We ran HSE06 on Ta8Nb5 (P-1) and found that its near-Fermi-level density of states (DOS, window half-width ≈ 0.4 eV) is 1.072 states/eV per atom.

Experiment gives Fe3Ge (Pm-3m) an ordered moment of 2.2 μB (for Fe, magnetization and Mossbauer spectroscopy). We ran optB88-vdW on Fe3Ge (Fm-3m) and found that its near-Fermi-level density of states (DOS, window half-width ≈ 0.4 eV) is 0.934 states/eV per atom, its spin polarization near the Fermi level is -7.47 % and its largest local magnetic moment (spin contribution) is 2.536 Bohr magnetons.

When Cu3Ag3O2 (P1) is calculated with PBEsol, the near-Fermi-level density of states (DOS, window half-width ≈ 0.4 eV) is 0.295 states/eV per atom, the G_Hill is 33.08 GPa, the Young's modulus E in the Hill approximation is 91.62 GPa, the max. Γ phonon freq. (computed cell) is 473.3 cm^-1, the excess enthalpy over a mechanical mixture of P-31m Ag3O and P-31m Cu3O is 19.56 meV atom⁻¹ and the νH is 0.385.

When a neutral Cu monovacancy (site 1 of 3) in ScCu9In2 (C2/m) (36-atom simulation cell) is calculated with r2SCAN, the near-Fermi-level density of states (DOS, window half-width ≈ 0.4 eV) is 0.467 states/eV per atom.

We ran r2SCAN-L on Pb replacing Mg in BaCa4Mg (P4/mmm) (1 in every 4 substituted) and found that its near-Fermi-level density of states (DOS, window half-width ≈ 0.4 eV) is 1.118 states/eV per atom.

We ran optB88-vdW on Rh3Bi2S2 (I2_13) and found that its near-Fermi-level density of states (DOS, window half-width ≈ 0.4 eV) is 0.506 states/eV per atom.

We ran PBEsol on a neutral Kr interstitial in UV2O6 (P-31m) (27-atom cell) (remark: doubtful) and found that its near-Fermi-level density of states (DOS, window half-width ≈ 0.4 eV) is 0.744 states/eV per atom and its spin polarization near the Fermi level is 77.40 %.

When a neutral H interstitial in Mo2Si3C5 (Cm) (30-atom simulation cell) is calculated with HSE06 (remark: doubtful: the average over energy may be far from the value at the Fermi level itself, and can even change the other way), the near-Fermi-level density of states (DOS, window half-width ≈ 0.4 eV) is 0.203 states/eV per atom.

When a neutral Mg monovacancy in Mg4As3 (I-43d) (56-atom simulation cell) is calculated with r2SCAN, the near-Fermi-level density of states (DOS, window half-width ≈ 0.4 eV) is 0.517 states/eV per atom.

When Bi replacing Ge in Ti5Ge3 (P-31m) (1 in every 18 substituted) is calculated with AM05, the near-Fermi-level density of states (DOS, window half-width ≈ 0.4 eV) is 0.798 states/eV per atom.

We ran HSE06 on Mn replacing vanadium in L10 VRh (1 in every 16 substituted) and found that its near-Fermi-level density of states (DOS, window half-width ≈ 0.4 eV) is 0.618 states/eV per atom.

When P replacing N in Zr6CN (P-31c) (1 in every 4 substituted) is calculated with PBEsol, the near-Fermi-level density of states (DOS, window half-width ≈ 0.4 eV) is 0.908 states/eV per atom.

We ran HSE06 on Ti replacing Hf in HfIrAl5 (P4/mmm) (1 in every 4 substituted) and found that its near-Fermi-level density of states (DOS, window half-width ≈ 0.4 eV) is 0.273 states/eV per atom.

We ran MGGAC on LaYRu2Si2 (P4mm) and found that its near-Fermi-level density of states (DOS, window half-width ≈ 0.4 eV) is 0.589 states/eV per atom.

We ran HSE06 on a neutral Al interstitial in CaAl2Si2 (P63/mmc) (30-atom cell) and found that its near-Fermi-level density of states (DOS, window half-width ≈ 0.4 eV) is 0.165 states/eV per atom.

We ran r2SCAN on a neutral N monovacancy in In5N2PAs2 (Imm2) (30-atom simulation cell) and found that its near-Fermi-level density of states (DOS, window half-width ≈ 0.4 eV) is 0.139 states/eV per atom.